HSEsol predicts that RuAl2 [I4/mmm] (-2.25% uniaxial strain along [110]) has a V/N of 13.2 Å3/atom.
PBEsol predicts that LaRuCoAs<sub>2</sub> [I-4m2, no. 119] has a formation energy of -0.76 eV/atom.
r2SCAN+rVV10 predicts that MnHfH<sub>6</sub> [R-3m, no. 166] has a formation energy of -0.05 eV/atom.
PET-MAD-S 1.6+D3(BJ) (machine-learned potential) predicts that Cd<sub>3</sub>Zn<sub>3</sub>SeTe<sub>5</sub> [P3m1, no. 156] has a formation energy of -0.55 eV/atom.
PBEsol predicts that AgCu5 [P4/mmm] (at 5 GPa) has a V/N of 11.9 Å3/atom.
PET-OMAD-S (machine-learned potential) gives CuSbN<sub>2</sub> [I-42d, no. 122] a Voigt–Reuss–Hill shear modulus of 34.89 GPa, a polycrystalline Young's modulus (Hill) of 96.36 GPa, a single-crystal elastic constant C11 of 154.2 GPa, a single-crystal elastic constant C12 of 119.4 GPa, a single-crystal elastic constant C13 of 122.4 GPa and a single-crystal elastic constant C33 of 180.9 GPa.
vdW-DF-cx gives rhombohedral Sb [R-3m] a V/N of 30.7 Å3/atom. In the lab, Sb (R-3m) shows a volume of 29.99 Å³/atom (78 K, diffraction).
r2SCAN+D3(BJ) predicts that TaMo<sub>3</sub>S<sub>4</sub>Se<sub>2</sub>Te<sub>2</sub> [P3m1, no. 156] has a softest optical mode frequency at q = 0 (negative if unstable) of 16.43 cm-1.
PBEsol gives Sr<sub>2</sub>EuCaMg<sub>2</sub> [I4/mmm, no. 139] (remark: not the ground state) an isotropic aggregate V<sub>S</sub> of 1.928 km s⁻¹ and a Θ<sub>D</sub> (elastic) of 190.8 K.
HSE06 gives Rh<sub>2</sub>CuGe [P4/mmm, no. 123] (remark: without LO-TO splitting) a highest optical phonon frequency at Γ of 273 cm-1.
r²SCAN predicts that La<sub>2</sub>PbSnO<sub>6</sub> [R-3, no. 148] has a hole effective mass (harmonic mean over directions) of 1.688 m₀.
LDA gives Ta2Ru3 [Fmmm] a V/N of 15.1 Å3/atom.
PBEsol+DMFT predicts that Hf<sub>2</sub>NbRh<sub>6</sub>Zn<sub>3</sub> [Immm, no. 71] (-1.5% [010] uniaxial strain) has a highest long-lived on-site d-electron moment in the paramagnetic (PM) phase of 0.104 Bohr magnetons, a maximum instantaneous local moment of a d shell of 1.680 Bohr magnetons and a quasiparticle mass renormalization of 1.091.
PET-OMat-S (machine-learned potential) predicts that CaAuCd<sub>3</sub> [I4mm, no. 107] has a V/N of 25.0 Å3/atom.
PET-OMat-S (machine-learned potential) predicts that zinc-blende cadmium telluride (+4.5% axial strain along [110] at fixed cross-section) has a strain energy E<sub>s</sub> of 12.24 meV atom⁻¹ and an applied uniaxial stress (σ > 0 for tension) of 2.333 GPa.
vdW-DF3-opt2 gives Ta<sub>2</sub>WSnTe<sub>8</sub> [P3m1, no. 156] a V/N of 27.6 Å3/atom.
r²SCAN gives Mo<sub>3</sub>Se<sub>3</sub>S<sub>2</sub>Te [P1, no. 1] (remark: doubtful) a conduction-band effective mass of 0.73 m₀.
SOGGA predicts that CoRu<sub>7</sub> [Fm-3m, no. 225] (remark: without LO-TO splitting) has a highest optical phonon frequency at Γ of 229 cm-1.
r²SCAN predicts that A15 Ti<sub>3</sub>Pt ((111) biaxial strain, ε = +1%) has a V/N of 16.0 Å3/atom. Experimentally, unstrained Ti3Pt (Pm-3n) has a volume of 15.91 Å³/atom (diffraction).
HSE06 predicts that CaGa2S2Se2 [Cccm] has a calculated minimum direct band gap of 3.308 eV.
LDA gives ε-Bi2O3 [Pccn] (-3% biaxial strain in the (100) plane) a V/N of 16.5 Å3/atom. In the lab, unstrained Bi2O3 (Pccn) shows a volume of 17.62 Å³/atom (293 K, diffraction).
PBEsol predicts that SrCuGa<sub>3</sub> [I4mm, no. 107] has a single-crystal elastic constant C33 of 106.5 GPa, a single-crystal elastic constant C44 of 43.71 GPa, an orientationally averaged unscreened plasma frequency of 6.158 eV, a basal-plane Drude plasma energy ħω_p of 6.412 eV, an ω<sub>p</sub> ∥ c of 5.614 eV and a direction-averaged resistivity scaling figure of merit (ρ<sub>0λ</sub>) of 11.76 10⁻¹⁶ Ω m².
LDA gives Bi<sub>4</sub>Se<sub>4</sub>IBr<sub>2</sub>Cl [Cm, no. 8] (remark: doubtful: it includes the strain energy of another functional's geometry) a formation energy of -0.64 eV/atom.
LDA predicts that MoCuAl<sub>4</sub> [I4/mmm, no. 139] has a near-Fermi-level density of states (DOS, window half-width ≈ 0.2 eV) of 0.159 states/eV per atom.